{"formula": "HfFe2Sn3", "sg": "Cmmm", "xc": "PBEsol", "formation energy [eV per atom]": -0.1}
{"formula": "AsAt₃", "sg": "R-3, rhombohedral", "xc": "PBEsol", "remark": "doubtful: it includes the strain energy of another functional's geometry", "formation energy [eV per atom]": -0.3}
{"formula": "NbIr3", "sg": "Pm-3m", "xc": "r²SCAN", "formation energy [eV per atom]": -0.7}
{"formula": "In₈CuCoNi₂", "sg": "P422, tetragonal", "xc": "HSE06", "formation energy [eV per atom]": 0.0}
{"formula": "perovskite GaYbO₃", "xc": "HSE06", "remark": "doubtful: it includes the strain energy of another functional's geometry", "formation energy [eV per atom]": -2.2}
{"formula": "In₂Al₄P₃Bi₃", "sg": "P3m1, trigonal", "xc": "PET-OMAD-S (machine-learned potential)", "formation energy [eV per atom]": -0.1}
{"formula": "PbAu₂", "sg": "Fm-3m, cubic", "xc": "r²SCAN", "remark": "doubtful", "formation energy [eV per atom]": 0.2, "observed": "PbAu2 (Fd-3m): formation enthalpy -9.3 kJ/mol (298 K, drop solution calorimetry in liquid lead)"}
{"formula": "stannite Cu2CdSnS4", "sg": "I-42m", "xc": "LDA", "remark": "doubtful: it includes the strain energy of another functional's geometry", "formation energy [eV per atom]": -0.5}
{"formula": "Sb2O3", "sg": "Pccn", "xc": "rev-vdW-DF2", "formation energy [eV per atom]": -1.5, "observed": "formation enthalpy -708.6 kJ/mol, or -1.469 eV/atom (valentinite, 298.15 K)"}
{"formula": "Mn₂O₃", "sg": "Ia-3, cubic", "xc": "AM05", "remark": "doubtful: it includes the strain energy of another functional's geometry", "formation energy [eV per atom]": -1.6, "observed": "formation enthalpy -958 kJ/mol (cubic, 298 K)"}
{"formula": "Nb₂Mg₃Se₈", "sg": "C2/m, monoclinic", "xc": "SevenNet-l3i5 (machine-learned potential)", "formation energy [eV per atom]": -0.8}
{"formula": "CoMoW", "sg": "Imm2, orthorhombic", "xc": "HSE06", "formation energy [eV per atom]": 0.6}